## SrPd5Sn3 [Pnma]
r2SCAN meta-GGA results
mass density: 9.02 g/cm3
formation energy ΔEcp relative to the most competing phases: -4 meV atom⁻¹
cohesive energy per atom: 4.20 eV per atom
total DOS at the Fermi energy: 0.41 per eV per atom

## Sr₂LaTa₃O₁₁ [No. 44]
the study of doping limits (r²SCAN, against HSE06's band edges) results
EF − EV at the p-type doping limit: 2.25 eV

## CaPdIn [Pnma]
r2SCAN meta-GGA results
E_form: -0.8 eV per atom

## Zn₂Fe(PO₄)₂ [No. 14]
r²SCAN+U results
largest atom-resolved magnetic moment: 3.42 μ_B
Js: 0.00 T
energy by which FM order is favored over the best competing order: -2 meV per magnetic atom

## tetragonal tungsten monoboride
r2SCAN meta-GGA results
net magnetic moment μ: 0.0 Bohr magnetons per atom

## CaPt₃ [No. 221]
r2SCAN meta-GGA results
K0: 161 GPa

## Pt₃Cu₄Zn [No. 71]
r2SCAN meta-GGA results
theoretical bandgap: 0.0 eV

## AgIn₅Se₈ [No. 111]
r²SCAN+rVV10 results
V/N: 28 Å³ per atom
experimental value: volume = 27.86 Å³/atom (diffraction)

## YRh₃ [No. 194]
r2SCAN meta-GGA results
E_ads(C) from r2SCAN: 1.45 eV

## SrWN₃ [No. 14]
r2SCAN meta-GGA results
elastic shear modulus: 44 GPa
E: 112 GPa

## ordered ZnTe₀.₁₂₅Se₀.₈₇₅ [No. 216]
HSE06 hybrid DFT results
net magnetic moment μ: 0.0 Bohr magnetons per atom

## Ti₃AlC₄ [No. 221], iron interstitial (Feᵢ)
r2SCAN meta-GGA results
remark: with the framework broken
binding energy of a single interstitial Fe atom: -1.95 eV

## HgCd3Se4 [P-43m]
HSE06+D3 results
net magnetic moment μ: 0.0 Bohr magnetons per atom

## A15 Nb3Sn [Pm-3n]
r²SCAN+rVV10 results
E_form: -0.3 eV per atom
experimental value: NbSn0.3333 (alloy, Pm-3n): formation enthalpy = -21.59 kJ/mol (298 K, Knudsen effusion mass spectrometry at high temperature)

## CuAu-ordered In₀.₅Al₀.₅As [No. 115], substitutional cadmium impurity at the aluminum site (CdAl)
the study of a defect (r²SCAN+rVV10, against HSE06's band edges) results
ΔHf of the defect at EF = E_VBM + Eg/2 in its most favorable growth limit: 0.14 eV

## TiAuGa2 [P4/mmm], (111) surface
RPBE results
remark: on (111), next to Ti
Ea(H₂(g) dissociative adsorption, RPBE): 0.18 eV
RPBE energy barrier for H₂ dissociation from the molecularly adsorbed state: 0.40 eV
RPBE transition-state energy for H₂ dissociation: 0.18 eV